- pyrochlore neodymium zirconate: rVV10 energy of formation -3.67 eV/atom; vs observed: formation enthalpy -967.24 kcal/mol, or -3.8131 eV/atom (298 K)
- tetragonal zinc phosphide: PET-MAD (a learned potential that was trained on r2SCAN), at its own relaxed structure and not DFT's energy of formation -0.29 eV/atom; vs observed: formation enthalpy -173 kJ/mol (give or take 0.022, from black phosphorus, at 298 K, from electromotive forces of galvanic cells)
- anti-ReO3 copper nitride: r2SCAN meta-GGA energy of formation 0.26 eV/atom; vs observed: formation enthalpy 74.4 kJ/mol, or 0.193 eV/atom (D0_9, 298.15 K)
- long-period superstructure ε-Cu<sub>3</sub>Sn: BLYP energy of formation 0.11 eV/atom; vs observed: Cu3Sn (orthorhombic Cu3Ti type, Pmmn): formation enthalpy -32.8 kJ/mol
- Pb2O3 (space group P21/c): vdW-DF2 energy of formation -1.16 eV/atom; vs observed: formation enthalpy -491.7 kJ/mol, or -1.019 eV/atom (298 K)
- FeLa<sub>4</sub>Sb<sub>2</sub>Se<sub>10</sub> (space group Pbcm): RPBE energy of formation -1.20 eV/atom
- spinel cadmium indate (space group Fd-3m): rev-vdW-DF2 energy of formation -1.57 eV/atom
- Tl<sub>2</sub>O (thallium(I) oxide) (space group R-3m): r2SCAN+D3 energy of formation -0.67 eV/atom; vs observed: formation enthalpy -41.9 kcal/mol (298 K)
- hemimorphite (Zn<sub>4</sub>Si<sub>2</sub>O<sub>7</sub>(OH)<sub>2</sub>·H<sub>2</sub>O): MS2 energy of formation -1.71 eV/atom; vs observed: formation enthalpy -3865 kJ/mol for Zn4Si2H4O10 (298.15 K, melt solution calorimetry)
- Na2SrGeS4 (space group R3c): PBE0 energy of formation -1.32 eV/atom
- inverse Heusler Fe2CoSi (space group F-43m): vdW-DF-cx energy of formation -0.39 eV/atom
- GeIr (space group Pnma): HSE06+D3 energy of formation -0.48 eV/atom; vs observed: formation enthalpy -66.21 kJ/mol (direct synthesis calorimetry)